Simulation summary

formula	symmetry	case	measured	method	theoretical E_gap [eV]
MoSeTe	P3m1, no. 156	sheet, 2 monolayers	-	HSE06@PBE	1.16
AuTlGa	Imma, no. 74	-	-	DFT-PBE	0.00
Ga₄AlP₅	I-4, no. 82	(100) slab, film 8.7 angstroms in thickness	-	PBE+D3	1.22
In2BAlSb4	Pm	-	-	DFT-PBEsol	0.00
Hf₂TiSiO₈	I-4m2, no. 119	-	-	r²SCANh	5.30
rosiaite-type SrSb₂O₆	-	-	band gap = 5.0 eV (powder, optical)	DFT-HSE06	4.35
Al₄As₃P	P-43m, no. 215	-	-	GW (G₀W₀@PBE)	1.89
orthorhombic Ag₃Sn	-	(100) slab, film 9.8 angstroms in thickness	bulk Ag3Sn (Pmmn): band gap = 0 eV (a metal, no gap)	DFT-PBE	0.00
MnRuAs	P-62m, no. 189	-	-	DFT-r2SCAN	0.00
Ba₂CaPbTi₄O₁₂	I4/mmm, no. 139	-	-	DFT-PBEsol	1.84
InBNP	P3m1, no. 156	-	-	HSEsol	0.52
In5P4As	Imm2	(100) surface, 6.4 Å film	-	HSE06@PBE	1.22